Crystal & Symmetry & System & Method & Remark & Result & experiment \\
\hline
AgCs$_{2}$F$_{3}$ & Immm & - & r2SCAN & - & mean electron effective mass 0.53 m_e & - \\
CdHgSe$_{2}$ & P3m1 & - & HSE06 & - & volume 29.3 Å³/atom & - \\
Ti4Zr4Bi3Sb & Amm2 & - & r2SCAN & - & density 8.220 g/cm³; mean distance to the nearest neighbour 2.868 Å; lattice constant a 5.890 Å; lattice constant b 5.890 Å; lattice constant c 15.20 Å; mean distance from Bi to its 9 nearest neighbours 3.008 Å & - \\
Sn8PbSi & I-4 & - & HSE06 & - & lowest optical phonon at the zone centre (negative if imaginary) 48.09 cm⁻¹ & - \\
tungsten hafnium niobium oxide (WHfNbO₆) & P312 & same cell size and shape as WHfTiO₆ & rMS-RPBEl & - & density of states within about 0.2 eV of the Fermi level 0.788 states/eV per atom & - \\
CoO$_{6}$Pt$_{3}$ & Cmmm & - & vdW-DF2 & not the ground state & net magnetic moment 0.30 μB/atom & - \\
ZnCN2 & I-42d & -1% uniaxial strain along [110] & PBEsol & - & volume 12.9 Å³/atom & unstrained ZnCN2 (I-42d): volume 13.16 Å³/atom (293 K, diffraction) \\
Au$_{3}$CsRb$_{2}$Sb$_{2}$ & R$\bar{3}$m & - & LDA & - & mean electron effective mass 0.15 m_e & - \\
Hf$_{2}$S$_{3}$Se$_{3}$V & P3m1 & using the VPt$_{2}$S$_{3}$Se$_{3}$ cell parameters & rVV10 & - & lowest optical phonon at the zone centre (negative if imaginary) 38.50 cm⁻¹ & - \\
AgLu$_{2}$Pd & P4/mmm & +1% uniaxial strain parallel to [110] & r2SCAN & without LO-TO splitting & highest zone-center phonon frequency 127 cm-1 & - \\
S$_{2}$Se$_{2}$Sn$_{5}$Te & R3m & (10$\bar{1}$0) in-plane biaxial strain of -1.2% & HSE06 & - & calculated smallest direct gap 0.277 eV; energy relative to the unstrained cell 1.290 meV/atom; mean in-plane stress, positive in tension -0.630 GPa & - \\
Ga$_{5}$RhSc & P4/mmm & - & HISS & - & volume 16.6 Å³/atom & - \\
AgO$_{2}$Sr & C2/m & +2.4% uniaxial strain parallel to [001] & PBEsol & - & energy relative to the unstrained cell 2.342 meV/atom; uniaxial stress, positive in tension 2.071 GPa & - \\
CdS$_{3}$SeZn$_{3}$ & Pmm2 & - & PBEsol & without LO-TO splitting & highest zone-center phonon frequency 317 cm-1 & - \\
NiTi$_{2}$Zr & P4/mmm & - & rVV10 & - & volume 16.9 Å³/atom & - \\
HfMg$_{2}$O$_{6}$Ti & R3 & - & HISS & - & longitudinal speed of sound in a polycrystal 7.602 km/s; transverse speed of sound in a polycrystal 4.289 km/s; elastic Debye temperature 646.3 K & - \\
L10 AuCu & P4/mmm & +2% uniaxial strain along [100] & rMS-RPBEl & - & calculated band gap 0.00 eV & - \\
AlLiMg$_{2}$Se$_{4}$ & I$\bar{4}$ & - & PET-MAD-S 1.6 (machine-learned potential) & - & shear modulus (Hill average) 19.48 GPa; Young's modulus (Hill average) 50.97 GPa; elastic constant C11 60.38 GPa; elastic constant C12 37.46 GPa; elastic constant C13 35.63 GPa; elastic constant C33 59.92 GPa & - \\
Ba$_{2}$FeO$_{6}$Zr & Fm$\bar{3}$m & - & BEEF-vdW & - & formation energy -2.65 eV/atom & - \\
Cu3Sc2InO6 & C2/m & - & r2SCAN & - & mean electron effective mass 0.73 m_e & - \\
PS & C2/c & pressurized to 3 GPa & HSE06+D3 & - & calculated band gap 2.52 eV & - \\
half-Heusler PdSnZr & - & - & r2SCAN & - & lattice constant a 6.361 Å; density 8.162 g/cm³; mean distance to the nearest neighbour 2.755 Å; shortest distance from Pd to another atom 2.755 Å & a = 6.321 Å (diffraction), density 8.32 g/cm³ (AgAsMg type, powder, X-ray density) \\
LiPbPdY & F$\bar{4}$3m & - & PBEsol & - & formation energy -0.69 eV/atom & - \\
HfInZnZr & I4/mmm & pressurized to 10 GPa & HSE06 & - & density of states within about 0.2 eV of the Fermi level 0.580 states/eV per atom & - \\
Al$_{2}$Pt$_{4}$TiY & P$\bar{6}$m2 & - & LDA & doubtful: it includes the strain energy of another functional's geometry & formation energy -1.06 eV/atom & - \\
γ-indium monoselenide & R3m & -2% uniaxial strain parallel to [1$\bar{1}$00] & evGW@r2SCAN & - & calculated band gap 1.68 eV & unstrained InSe (γ, R3m): band gap 1.25 eV (single crystal, 298 K, PL peak energy, exfoliated multilayer flake about 20 nm thick, photoluminescence) \\
Ca2InGaP2 & P4mm & at 3 GPa & SevenNet-0 (machine-learned potential) & without LO-TO splitting & highest zone-center phonon frequency 363 cm-1 & - \\
Rb$_{2}$Se$_{3}$Si & P$\bar{1}$ & - & PBEsol & - & mean electron effective mass 0.90 m_e & - \\
half-Heusler BiErPt & - & - & LDA+U+SOC & - & largest spin moment on one atom 2.804 μB & - \\
CuSbSr & P$\bar{6}$m2 & - & LDA & - & density of states within about 0.2 eV of the Fermi level 0.280 states/eV per atom; mean Fermi velocity 3.840 10⁵ m/s; shear modulus (Hill average) 36.61 GPa; Young's modulus (Hill average) 91.44 GPa; elastic constant C11 135.3 GPa; elastic constant C12 54.53 GPa & CuSbSr (P63/mmc): shear modulus 35 GPa (polycrystal, 99% dense, 295 K, sing-around ultrasonics), Young's modulus 85 GPa (polycrystal, 99% dense, 295 K, sing-around ultrasonics) \\
BaIn$_{2}$Mg & Fm$\bar{3}$m & - & PET-OMAD-S (machine-learned potential) & - & formation energy -0.29 eV/atom & - \\
Mo$_{4}$TaW$_{3}$ & Pmmm & - & PBEsol & - & volume 15.7 Å³/atom & - \\